Rh<sub>3</sub>In<sub>2</sub>Po<sub>2</sub> (R-3m, #166)
functional: the learned potential PET-MAD, at its own relaxed structure and not DFT's
volume in a learned potential, at its own relaxed structure: 21.26 Å³ per atom
formation energy in a learned potential, at its own relaxed structures: -0.111 eV per atom

Ti2W4Al2C5 (P-6m2)
functional: r2SCAN
states at Fermi level: 0.16 per eV per atom

Nd<sub>2</sub>Ni<sub>3</sub>IrP<sub>4</sub> (P-4m2, #115)
functional: r2SCAN
volume: 15 Å³ per atom

Cs2ZnS2 (Ibam), interstitial H
functional: the study of a defect (r2SCAN+rVV10, against HSE06's band edges)
defect's formation energy in mid-gap, under the growth that favours it: 1.67 eV

Li<sub>4</sub>ZnBeO<sub>4</sub> (I222, #23)
functional: r2SCAN
density: 3.12 g/cm³
cohesive energy: 4.33 eV/atom

ordered Ga<sub>0.75</sub>Al<sub>0.25</sub>Sb<sub>0.25</sub>As<sub>0.75</sub> (P6<sub>3</sub>mc, #186)
functional: r2SCAN+rVV10
energy of formation: -0.4 eV per atom

calcite CaCO<sub>3</sub> (R-3c, #167)
functional: r2SCAN
density: 2.71 g/cm³
energy above competing phases: -223 meV/atom
cohesive energy: 6.08 eV/atom
lab value: density 2.7 g/cm³ (calcite), cohesive energy 2850 kJ/mol, or 5.908 eV per atom (standard enthalpy of atomisation)

(001) LaThIr<sub>2</sub> surface (Pmmn, #59)
functional: PBE
surface energy: 0.7 J/m²

Ca2H2S3 (P-3m1)
functional: r2SCAN
static permittivity: 7

alpha-Mg<sub>3</sub>Bi<sub>2</sub>
functional: r2SCAN
volume: 28 Å³ per atom

YScNi (P-62m, #189)
functional: r2SCAN
volume: 21 Å³ per atom

Co23B6 (Fm-3m), (111) surface
functional: PET-MAD, on structures that it relaxed and DFT didn't
remark: on (111), nearest to Co
barrier to splitting adsorbed N2 by a learned potential, which relaxed the structures: 0.29 eV
energy of N2's fragments side by side by a learned potential, which relaxed the structures: -2.34 eV

CaPtAl4Si2 (R-3m), (10-14) surface
functional: r2SCAN
surface energy: 1.0 J/m²

PdSiI4 (I-4)
functional: HSE06
theoretical least direct gap: 1.76 eV

Au2Bi (Fd-3m)
functional: r2SCAN+rVV10
volume: 21 Å³ per atom
lab value: volume 20.87 Å³/atom (diffraction)

Ca<sub>3</sub>Bi<sub>2</sub>Cl<sub>12</sub> (P312, #149)
functional: an optimally tuned hybrid with spin-orbit coupling
theoretical band gap: 4.9 eV